First-principles data

With GGA-PBEsol, we obtain for AlTa4S8 (F-43m) a N(E) within ~0.4 eV of E_F of 0.428 states/eV per atom, a G_VRH of 40.03 GPa, an E_VRH of 105.6 GPa, a c11 of 147.0 GPa, a c12 of 72.25 GPa and a c44 of 41.90 GPa. Calculations on W replacing Mo in Co6MoNb (Pmm2) (on 1 of 4 sublattice sites) with r²SCAN+rVV10 (remark: doubtful: it includes the strain energy of another functional's geometry) yield a substitution energy of -0.07 eV. With GGA-PBEsol, we obtain for a neutral Al-on-Co antisite defect in AlCoRu (F-43m) (24-atom supercell) a N(E) within ~0.4 eV of E_F of 0.927 states/eV per atom, a spin polarization ratio near the Fermi energy of -1.74 %, a total magnetization of the cell of 15.08 Bohr magnetons and a highest spin moment of any atom of 1.669 Bohr magnetons. Calculations on a (110) slab of NiPt4Co (P4/mmm) (film thickness 7.7 Å) with AM05 yield an E_vac − E_F of 5.21 eV. With PET-OMAD-S (machine-learned potential), we obtain for In5TaTi6 (Cmmm) an atomic volume of 18.2 Å³/atom. With GGA-PBEsol, we obtain for Mn substituting for Ni in L12 Ni3Fe (Pm-3m) (1 in 24) a N(E) within ~0.4 eV of E_F of 0.894 states/eV per atom, a spin polarization ratio near the Fermi energy of -50.56 %, a total magnetization of the cell of 40.06 Bohr magnetons and a highest spin moment of any atom of 2.873 Bohr magnetons. With GGA-PBEsol, we obtain for Bi2ErO4I (P4/mmm) an a of 3.877 Å and a c-axis lattice parameter of 9.516 Å. As measured, it has a = 3.89, c = 9.554 Å (diffraction). Calculations on Ba3Au2Ge4 (C2/m) with GGA-PBEsol yield a bulk modulus of 53 GPa. Calculations on Sr2PtAuN (P4/mmm) with SCAN+rVV10 yield a N(E) within ~0.4 eV of E_F of 0.415 states/eV per atom. Calculations on Al5W2 (P4/mbm) with vdW-DF-cx yield a N(E) within ~0.4 eV of E_F of 0.438 states/eV per atom. With optB86b-vdW, we obtain for PbSr4S5 (I4/mmm) (remark: doubtful: it includes the strain energy of another functional's geometry) a formation energy per atom of -2.03 eV per atom. Calculations on the (001) surface of Ti4MoN4 (I4/m) (8.4 Å film) with r2SCAN meta-GGA yield an E_vac − E_F of 3.05 eV. Calculations on a sheet of CoTeI with GGA-PBEsol yield an a of 3.711 Å, a b lattice parameter of 6.583 Å and a vertical distance between the top and bottom atoms of 2.924 Å. Calculations on a (100) slab of Al2In3Sb5 (I-4m2) (film thickness 9.0 Å) with HSE12s (remark: doubtful: it includes the strain energy of another functional's geometry) yield a surface formation energy of 0.50 J m⁻². Calculations on a sheet of CaMgP2Se6 (R3) (2 layers) with r²SCAN+rVV10 yield an electron affinity of 4.03 eV. Calculations on a neutral Ti vacancy defect in PtTi2ScN (I4/mcm) (30 atoms per supercell, pure elements as reference) with r²SCAN+SOC (remark: doubtful: it includes the strain energy of another functional's geometry) yield a formation energy E_f of 3.59 eV.